{"compound": "tetragonal Fe₂B", "space_group": "I4/mcm, tetragonal", "experiment": "a = 5.132 Å (tetragonal)", "method": "PBE", "a [Å]": 5.048, "c [Å]": 4.232}
{"compound": "Na2SiO3", "space_group": "Cmc21", "experiment": "a = 10.43, b = 6.02, c = 4.81 Å (diffraction, on the paper's own axes)", "method": "PBE0", "a [Å]": 10.528, "b [Å]": 6.087, "c [Å]": 4.817}
{"compound": "NaH₃Se₂O₆", "space_group": "P2₁/c, monoclinic", "method": "revPBE+D3", "a [Å]": 5.801, "b [Å]": 4.788, "c [Å]": 11.693, "lattice parameter β [°]": 118.37}
{"compound": "NaBaP3O9", "space_group": "P212121", "experiment": "a = 5.785, b = 11.055, c = 12.278 Å (diffraction, on the paper's own axes)", "method": "HSE06", "a [Å]": 5.854, "b [Å]": 11.161, "c [Å]": 12.374}